Calculated properties

When monoclinic In3GaP2Sb2 (Pm, #6) is calculated with r2SCAN, the lattice constant a is 7.489 Å, the lattice constant b is 4.321 Å and the lattice constant c is 7.564 Å.
We ran HSE06 on substitutional P on the O site (site 1 of 4) in monoclinic Hf3SnO8 (P2, #3) (1-in-16 replacement) and found that its lattice constant a is 4.789 Å, its lattice constant b is 6.054 Å, its lattice constant c is 5.380 Å, its mean distance from the doped site to its 3 nearest neighbours is 2.287 Å and its change in volume per atom is 6.602 %.
When TiTaAl4 (Cmcm) is calculated with r2SCAN, the lattice constant a is 3.907 Å, the lattice constant b is 12.17 Å, the lattice constant c is 7.970 Å, the density is 5.902 g/cm³, the mean distance to the nearest neighbour is 2.715 Å and the shortest distance between two atoms is 2.704 Å.
When tetragonal Cs2NiCl5 (I4mm, #107) is calculated with r2SCAN, the lattice constant a is 7.303 Å and the lattice constant c is 9.964 Å.
When substitutional Sb on the Mo site in hexagonal WMoSSe3 (P-6m2, #187) (1-in-6 replacement) is calculated with r²SCAN+rVV10, the lattice constant a is 3.304 Å, the lattice constant c is 25.91 Å, the mean distance from the doped site to its 6 nearest neighbours is 2.703 Å and the change in volume per atom is 2.161 %.
We ran r2SCAN on substitutional Co on the In site in tetragonal AgInS2 (1-in-8 replacement) and found that its lattice constant a is 5.859 Å, its lattice constant c is 11.17 Å, its mean distance from the doped site to its 4 nearest neighbours is 2.247 Å and its change in volume per atom is -2.523 %.
We ran r2SCAN on tetragonal Zr4Ta4Rh (I4/mmm, #139) (remark: doubtful) and found that its lattice constant a is 10.28 Å and its lattice constant c is 3.275 Å.
We ran r2SCAN on Zr substituting for Y in Y2Au3Ga4Al (C222) (1 in 6) and found that its lattice constant a is 5.746 Å, its lattice constant b is 5.773 Å, its lattice constant c is 11.43 Å, its mean distance from the doped site to its 16 nearest neighbours is 3.318 Å and its change in volume per atom is -1.351 %.
We ran r2SCAN on P substituting for Si (site 1 of 9) in SnGe6Si9 (Pm) (1 in 18) and found that its lattice constant a is 6.843 Å, its lattice constant b is 3.936 Å, its lattice constant c is 12.97 Å, its mean distance from the doped site to its 4 nearest neighbours is 2.403 Å and its change in volume per atom is -0.280 %.
When Nb substituting for V in Ti3VC2N2 (P4/mmm) (1 in 4) is calculated with r2SCAN, the lattice constant a is 4.249 Å, the lattice constant c is 4.275 Å, the mean distance from the doped site to its 6 nearest neighbours is 2.170 Å and the change in volume per atom is 1.621 %.
We ran r2SCAN on substitutional Sn on the Ga site (site 2 of 2) in rhombohedral InGa2BP4 (R3m, #160) (1-in-8 replacement) and found that its lattice constant a is 3.810 Å, its lattice constant c is 37.57 Å, its mean distance from the doped site to its 4 nearest neighbours is 2.476 Å and its change in volume per atom is 1.602 %.
We ran r2SCAN on tetragonal Ta3Ge2 (P4/mbm, #127) and found that its lattice constant a is 6.821 Å, its lattice constant c is 3.540 Å, its density is 13.87 g/cm³, its mean distance to the nearest neighbour is 2.615 Å and its shortest distance between two atoms is 2.593 Å.
We ran HSE06 on substitutional vanadium on the Ta site in monoclinic Ta2SnO6 (C2/c, #15) (1-in-8 replacement) and found that its lattice constant a is 17.16 Å, its lattice constant b is 4.840 Å, its lattice constant c is 5.555 Å, its mean distance from the doped site to its 6 nearest neighbours is 1.933 Å and its change in volume per atom is -1.389 %.
When W substituting for As in Ge2As2Te5 (P-3m1) (1 in 8) is calculated with r²SCAN+rVV10, the lattice constant a is 4.111 Å, the lattice constant c is 16.85 Å, the mean distance from the doped site to its 6 nearest neighbours is 2.796 Å and the change in volume per atom is -0.259 %.
We ran r²SCAN+D3(BJ) on substitutional Br on the S site (next to 3 Ta) in trigonal Ta2Sn3S2Se8 (P3m1, #156) (1-in-6 replacement) and found that its lattice constant a is 3.681 Å, its lattice constant c is 30.99 Å, its mean distance from the doped site to its 3 nearest neighbours is 2.876 Å and its change in volume per atom is 1.132 %.
We ran r2SCAN on rhombohedral Ag3SnSe3 (R-3, #148) and found that its lattice constant a is 7.308 Å and its lattice constant c is 21.60 Å.
Experiment gives MgInBr3 (Pnma) a = 9.44, b = 3.954, c = 15.374 Å (diffraction, on the paper's own axes). When MgInBr3 (Pnma) is calculated with r2SCAN, the lattice constant a is 9.603 Å, the lattice constant b is 3.949 Å, the lattice constant c is 15.47 Å, the density is 4.289 g/cm³, the mean distance to the nearest neighbour is 2.747 Å and the shortest distance between two atoms is 2.611 Å.
When trigonal Sr3Bi2 (P-3m1, #164) is calculated with HSE06, the lattice constant a is 5.636 Å, the lattice constant c is 7.422 Å, the density is 5.537 g/cm³, the mean distance to the nearest neighbour is 3.403 Å and the shortest distance between two atoms is 3.350 Å.
When substitutional Au on the Mg site in trigonal Mg2Y3Al (P-3m1, #164) (1-in-12 replacement) is calculated with r2SCAN, the lattice constant a is 5.259 Å, the lattice constant c is 6.450 Å, the mean distance from the doped site to its 14 nearest neighbours is 3.426 Å and the change in volume per atom is -0.998 %.
When substitutional In on the Sn site in orthorhombic ZrSnS4 (Pmn21, #31) (1-in-4 replacement) is calculated with r²SCAN+rVV10, the lattice constant a is 3.655 Å, the lattice constant b is 6.474 Å, the lattice constant c is 11.69 Å, the mean distance from the doped site to its 6 nearest neighbours is 2.623 Å and the change in volume per atom is -0.856 %.
When Ru2IrCo4 (R3m) is calculated with PBEsol, the lattice constant a is 2.596 Å, the lattice constant c is 43.15 Å, the density is 12.47 g/cm³, the mean distance to the nearest neighbour is 2.490 Å and the shortest distance between two atoms is 2.427 Å.
When tetragonal AgIn2AsSe2 (I-4m2, #119) is calculated with r2SCAN, the lattice constant a is 4.273 Å, the lattice constant c is 18.57 Å, the density is 5.588 g/cm³, the mean distance to the nearest neighbour is 2.634 Å and the shortest distance between two atoms is 2.629 Å.
When substitutional Sn on the Ga site in trigonal GaGeO3 (P-31m, #162) (16.7% Sn doping) is calculated with r2SCAN, the lattice constant a is 5.039 Å, the lattice constant c is 5.987 Å, the mean distance from the doped site to its 6 nearest neighbours is 2.068 Å and the change in volume per atom is 5.262 %.
When Sn substituting for Ga in FeRhCoGa (F-43m) (1 in 8) is calculated with PBEsol, the lattice constant a is 5.851 Å, the mean distance from the doped site to its 8 nearest neighbours is 2.592 Å and the change in volume per atom is 1.695 %.